DFT results

crystal & space group & system & lab value & theory & remark & result \\
\hline
BaSeBr & No. 71 & - & - & GGA-PBEsol & - & mean atomic volume 35.5 A^3/atom \\
intermetallic Li2ThBi2 & No. 164 & at 3 gigapascals & - & r²SCAN & - & electron effective mass m* 0.39 mₑ \\
TiCu2Al & P4/mmm & P4/mmm order with 67% unlike pairs & TiCu2Al (Fm-3m): volume = 13.66 Å³/atom (diffraction) & GGA-PBEsol & - & mean atomic volume 13.5 A^3/atom \\
RbSeO2F & No. 11 & biaxial ε∥ = +1.6%, (001) plane & - & WC & - & theoretical band gap 3.77 eV \\
Rb3K2LiAs2 (rubidium potassium lithium arsenide) & No. 166 & at the lattice parameters of Rb3K2LiSb2 & - & PET-OMat-S+D3(BJ) (machine-learned potential) & - & C44 3.81 GPa; Poisson's ratio (Voigt–Reuss–Hill average) 0.220; polycrystalline longitudinal elastic wave velocity vl 2.383 km/s; polycrystalline shear wave velocity 1.428 km/s; Debye temperature derived from elastic moduli 139.8 K \\
intermetallic YZr2Co4Zn & No. 166 & - & - & r²SCAN & - & D_calc 7.566 g/cm3; average nearest-neighbor distance ⟨dNN⟩ 2.604 Å; cell parameter a 4.439 Å; lattice constant c 22.09 Å; ⟨d⟩ from the Co site to its 14 NNs 2.916 Å \\
PbCd2SSe2 & No. 8 & - & - & r²SCAN & - & mean atomic volume 30.7 A^3/atom \\
intermetallic SrLaCu2Ga12 & No. 139 & - & - & GAM & doubtful: it includes the strain energy of another functional's geometry & formation energy from the elements -0.22 eV/atom \\